Simulation summary

According to HSE06 hybrid DFT, YLuH$_2$O$_2$S$_2$ in No. 6 ((001)-plane biaxial strain: +2.4%, cell clamped out of plane) has a conduction-band effective mass of 1.45 m₀.
According to HSE06 hybrid DFT, Si$_3$CSe$_8$ in No. 5 has a formation energy per atom of -0.13 eV per atom.
At the r2SCAN+D3(BJ) level, C6N4 in P21/c (+1.6% biaxial strain in the (010) plane, other dimensions held) (remark: doubtful) shows a hole effective mass (harmonic mean over directions) of 2.216 m₀.
At the rev-vdW-DF2 level, La2GeI2 in R-3m (at 2 GPa) shows a relative change in volume ΔV/V$_0$ of -6.327 %.
At the HSE06+D3(BJ) level, C4H10Br2CuN10 in P-1 (at 4 GPa) shows a volume of 9.2 Å3/atom. When C4H10Br2CuN10 (P-1) at ambient pressure is measured, the volume is 11.06 Å³/atom (295 K, diffraction).
At the TASK level, C4H12Cl2CoN20 in P4nc shows a total magnetic moment per atom of 0.03 Bohr magnetons per atom.
According to r2SCAN meta-GGA, PdRu$_8$ in No. 139 has a formation energy per atom of 0.13 eV per atom.
According to DFT (PBEsol), Gd3NiAl3Ge2 in P-62m has a volume of 19.2 Å3/atom.